Compound & Symmetry & System & Functional & Remark & Calculated electronic band gap [eV] & observed \\
\hline
ordered PbZr0.5Hf0.5O3 & I4mm & at the lattice parameters of Pb2ZrTiO6 & PW91 & - & 2.24 & - \\
KLiNb2Se4 & P-3m1 & +3% uniaxial strain along [11-20], other dimensions held & LDA & - & 0.53 & - \\
columbite titanium dioxide & - & - & PBEsol0 & - & 4.84 & TiO2 (Pbcn): band gap 3.18 eV (powder, nanostructure, valence-loss EELS and UV-VIS diffuse reflectance) \\
GaAlNAs & P3m1 & [0001], [1-100] shear strain component = +3% & LDA & - & 0.00 & - \\
ordered CuGa0.5Al0.5O2 & P2/m & at the lattice parameters of Cu2InAlO4 & LDA & - & 1.01 & unstrained CuGa0.5Al0.5O2 (alloy, R-3m): band gap 2.84 eV (optical absorption) \\
BaAl2ZrO6 & P4/mmm & - & HSE06 & - & 2.98 & - \\
Y2HfGeO7 & Cm & - & GW (G0W0 from PBE) & - & 6.16 & - \\
ordered Rb2K0.5Na0.5AuO & P4/mmm & (001) biaxial strain, ε = -4.5% & HSE03 & doubtful: the step to a band edge, which was taken from another method's bands, may not hold here & 0.88 & - \\